DFT results

PBEsol gives tetragonal HfPt$_4$Sb$_4$Ti$_2$ in I$\bar{4}$2m, #121 (remark: doubtful) a harmonic average of the effective mass of holes over crystal directions of 0.701 m0.
HSE06 predicts that chalcopyrite cadmium germanium diarsenide has a calculated min. direct gap of 0.428 eV. In experiments on it, the band gap is 0.53 eV.
HSE06 predicts that cubic BaO$_6$SrTeZn in F$\bar{4}$3m, #216 has a density of 6.542 g cm⁻³, a mean nearest-neighbour distance of 2.123 Å, a unit-cell parameter a of 8.051 Å and a mean distance between the tellurium site and the 6 closest atoms of 1.918 Å.
Stillinger-Weber (force field) gives rhombohedral ordered ZnSe$_{0.8}$Te$_{0.2}$ in R3m, #160 an elastic stiffness constant C$_{44}$ of 24.50 GPa, a Poisson's ratio (Hill) of 0.315, a v$_L$ (polycrystal) of 4.675 km s⁻¹, a transverse acoustic velocity v$_T$ in polycrystalline form of 2.430 km s⁻¹ and a Θ$_D$ (elastic) of 280.6 K.
HSE06 predicts that α-germanium(II) telluride in R3m, #160 (under biaxial strain of -2.4% in the (10$\bar{1}$0) plane, other dimensions fixed) has a calculated min. direct gap of 0.851 eV.
PBEsol predicts that trigonal Co$_2$Sn$_3$ in P$\bar{3}$m1, #164 (lattice fixed to that of Co$_2$In$_3$) has a mean density of states in a window of roughly ±0.2 eV centred on E$_F$ of 0.499 states/eV per atom.
GW (G0W0@PBEsol) predicts that cubic AlLa in Pm$\bar{3}$m, #221 has a calculated bandgap of 0.0 eV. In the lab, AlLa (Cmcm) shows a band gap of 0 eV (a metal, no gap).
HSE06 predicts that antifluorite dimagnesium silicide has a cell volume per atom of 21 Å³ per atom. In the lab, it shows a volume of 21.22 Å³/atom (diffraction).
LDA gives rhombohedral Cd$_4$STe$_4$Zn in R3m, #160 (-1.5% equibiaxial strain in (11$\bar{2}$0)) a cell volume per atom of 30 Å³ per atom.
GFN1-xTB (tight binding) predicts that rhombohedral Al$_4$As$_2$InP$_3$ in R3m, #160 has an arithmetic mean of the Voigt and Reuss shear moduli of 27.26 GPa, a VRH Young's modulus of 72.00 GPa, an elastic stiffness constant C$_{11}$ of 109.0 GPa, an elastic stiffness constant C$_{12}$ of 49.34 GPa, an elastic stiffness constant C$_{13}$ of 41.03 GPa and an elastic stiffness constant C$_{33}$ of 122.1 GPa.
r2SCAN gives monoclinic Ba$_2$BiO$_6$Ta (uniaxial strain ∥ [001]: +1%) a lowest zone-center optical phonon frequency (negative if imaginary) of 55.78 cm-1, a mean electronic dielectric constant ε$_∞$ of 5.147 and a direction-averaged n(0) of 2.269.
AM05 gives orthorhombic CdInScSe$_3$ in Cmcm, #63 a calculated bandgap of 1.1 eV.
r2SCAN gives trigonal Al$_2$Cu$_2$Pt in P3m1, #156 a mean density of states in a window of roughly ±0.2 eV centred on E$_F$ of 0.302 states/eV per atom.
r2SCAN gives SrPt3P in I4mm (on the lattice of CaPt3P) a mean density of states in a window of roughly ±0.2 eV centred on E$_F$ of 0.600 states/eV per atom, a direction-averaged Drude plasma frequency of 4.031 eV, an ω$_p$ (basal plane) of 3.474 eV, a c-axis unscreened plasma energy of 4.961 eV, a directionally averaged resistivity–mean free path product of 12.40 10⁻¹⁶ Ω m² and a basal-plane ρλ of 17.21 10⁻¹⁶ Ω m².
M08-HX predicts that tetragonal BeCdSe$_4$Zn$_2$ in P$\bar{4}$2m, #111 has a calculated bandgap of 4.9 eV.
rSCAN predicts that aluminium (Al) has a mean density of states in a window of roughly ±0.2 eV centred on E$_F$ of 0.350 states/eV per atom, an average electron speed at the Fermi level of 15.36 10⁵ m/s, a direction-averaged Drude plasma frequency of 12.36 eV and a directionally averaged resistivity–mean free path product of 5.309 10⁻¹⁶ Ω m². In the lab, it shows a plasma energy of 12.3 eV (Drude fit to optical data) and a product of resistivity and mean free path of 7.6 10⁻¹⁶ Ω m² (single crystal, by Fuchs' model, residual resistivity against thickness).
HSE06 predicts that orthorhombic MgO$_3$Pt in Cmcm, #63 has a calculated bandgap of 3.3 eV.
PET-OMat-S (machine-learned potential) gives Hf2TiN in Immm a cell volume per atom of 16 Å³ per atom.
PET-OMAD-S (machine-learned potential) predicts that trigonal Al$_3$AsN$_2$ in P3m1, #156 has a cell volume per atom of 14 Å³ per atom.
HISS+SOC predicts that orthorhombic Ga$_4$HgLa$_2$Pd$_2$Zn in C222, #21 has a calculated bandgap of 0.0 eV.
LDA predicts that tetragonal Ca$_3$N$_2$OZn in P4/mmm, #123 has a lowest zone-center optical phonon frequency (negative if imaginary) of 135.9 cm-1.
r2SCAN predicts that Al4CS4 in Cmc21 has a harmonic average of the effective mass of holes over crystal directions of 0.848 m0 and a maximum zone-centre vibrational frequency of the computational cell of 737.7 cm-1.
HSE06+D3 predicts that triclinic BrCl$_2$I$_3$Sc$_2$ in P1, #1 has a maximum zone-centre vibrational frequency of the computational cell of 315.9 cm-1 and an E$_{mix}$ (ref. ScClI$_2$ and ScClBr$_2$, both C2/m) of 2.705 meV per atom.
r2SCAN gives triclinic AlInLi$_2$S$_3$Se in P1, #1 (-0.8% equibiaxial strain in (001)) a calculated min. direct gap of 3.224 eV.